r2SCAN run on Sc3Te2S2 (space group C2/m) finished: density of states within about 0.2 eV of the Fermi energy = 0.450 states/eV per atom
r2SCAN run on Co7Ni (space group I4/mmm), at the lattice parameters of Co7Ir finished: density of states within about 0.2 eV of the Fermi energy = 0.923 states/eV per atom, spin polarization near the Fermi level = -69.78 %, highest spin moment of any atom = 2.045 Bohr magnetons
WC run on alpha-Ti3Au finished: density of states within about 0.2 eV of the Fermi energy = 1.638 states/eV per atom, average electron speed at the Fermi level = 1.833 10⁵ m/s
LDA run on MnCoGe (space group I4mm) finished: density of states within about 0.2 eV of the Fermi energy = 0.821 states/eV per atom, average electron speed at the Fermi level = 2.423 10⁵ m/s, spin polarization near the Fermi level = 36.63 %, highest spin moment of any atom = 1.625 Bohr magnetons, spin-orbit-induced magnetic anisotropy energy (positive for an easy axis) = 0.105 meV per atom, volumetric magnetocrystalline anisotropy Kmc (positive for easy axis, negative for easy plane) = 1.496 MJ/m³ [observed: MnCoGe (hexagonal Ni2In-type, P63/mmc): ordered moment = 2.4 μB (for Mn, NMR)]
optB86b-vdW run on ordered Ta0.625Nb0.375 (space group Im-3m) (remark: doubtful) finished: density of states within about 0.2 eV of the Fermi energy = 1.463 states/eV per atom
LDA run on L12 Cu3Al finished: density of states within about 0.2 eV of the Fermi energy = 0.287 states/eV per atom, average electron speed at the Fermi level = 10.80 10⁵ m/s
r2SCAN run on PtNi3Ge4 (space group Pm), uniaxially strained by +4.5% along [010], zero transverse strain finished: density of states within about 0.2 eV of the Fermi energy = 0.342 states/eV per atom, strain energy = 17.12 meV per atom, stress along the uniaxial loading direction (positive for tension) = 8.305 GPa
rSCAN run on SbAl3N2P2 (space group P3m1) finished: density of states within about 0.2 eV of the Fermi energy = 0.178 states/eV per atom